* tantalum monoboride (Cmcm), +0.75% uniaxial strain along [001]: rSCAN theoretical band gap 0.0 eV [experiment: unstrained TaB (Cmcm): band gap = 0 eV (a metal, no gap)]
* Zn3HgW2O8 (P1), +1.2% uniaxial strain along [001]: GGA-PBEsol (remark: without LO-TO splitting) highest zone-center phonon 888 cm-1
* Cd2HgSeTe2 (C2): optB88-vdW theoretical band gap 0.4 eV
* Pb<sub>2</sub>SeS (C2/m): DFT-LDA shear modulus (Hill average) 34.63 GPa, Young's modulus (Hill average) 87.49 GPa, highest zone-centre vibration of the computed cell 207.3 cm⁻¹, Poisson's ratio (Hill average) 0.263, longitudinal speed of sound in a polycrystal 3.567 km/s, transverse speed of sound in a polycrystal 2.022 km/s
* NiLiBr<sub>4</sub> (I-4): HSE (remark: not the ground state) lowest optical phonon at the zone centre (negative if imaginary) 30.72 cm⁻¹
* Bi2Te2S (C2/m): HSE06+D3(BJ) volume 29 Å³/atom [experiment: Bi2Te2S (R-3m): volume = 32.48 Å³/atom (diffraction)]
* In<sub>6</sub>Ir (P4/mmm), +3% biaxial strain in the (110) plane, other dimensions held: r²SCAN density of states within about 0.2 eV of the Fermi level 0.478 states/eV per atom, mean in-plane stress, positive in tension 3.065 GPa
* gallium orthophosphate (I-4): r²SCAN formation energy -2.3 eV/atom [experiment: GaPO4 (trigonal, P3121): formation enthalpy = -1413 kJ/mol, or -2.441 eV/atom]
* HfSiO4 (I41/amd): M08-SO theoretical band gap 10.4 eV [experiment: HfSiO4 (amorphous): band gap = 6.0 eV]
* K<sub>2</sub>Ca<sub>2</sub>SbBi (P4mm): GGA-PBEsol hole mass (harmonic mean over directions) 2.283 m_e, shear modulus (Hill average) 9.39 GPa, Young's modulus (Hill average) 24.14 GPa, elastic constant C11 37.30 GPa, elastic constant C12 4.01 GPa
* Al<sub>3</sub>W (Pm-3m), on the lattice of TiAl3: SevenNet-l3i5 (machine-learned potential) lowest optical phonon at the zone centre (negative if imaginary) 136.2 cm⁻¹
* ScSi (Pnma): GGA-PBEsol volume 18 Å³/atom